Calculated properties

WCu7 in Fm-3m
functional: HSE12s
calculated bandgap: 0.00 eV

Al2AsBi in I-42d
functional: HSE06
calculated bandgap: 1.32 eV

SrCa2MoN4 in Pmn2_1, at 8 GPa
functional: r²SCAN
calculated bandgap: 2.76 eV

Pt4Cu3Al in I4/mmm
functional: LAK
calculated bandgap: 0.00 eV

ZrTeClI in R3m
functional: HLE17
calculated bandgap: 0.94 eV

monoclinic Ag2CO3, -1.5% uniaxial strain along [100]
functional: r²SCAN
calculated bandgap: 0.80 eV
expt.: Ag2CO3 (P21/m): optical gap = 2.36 eV (from a Tauc plot for an indirect gap, at an unstated temperature, by diffuse reflectance, on a powder)

AuAgS4 in P2/c, +2% biaxial strain in the (001) plane
functional: HSE06
calculated bandgap: 1.25 eV

Fe2Rh3Pt2Ni in Pmm2, on the lattice of Fe2Co3Pt2Ni
functional: PBEsol
calculated bandgap: 0.00 eV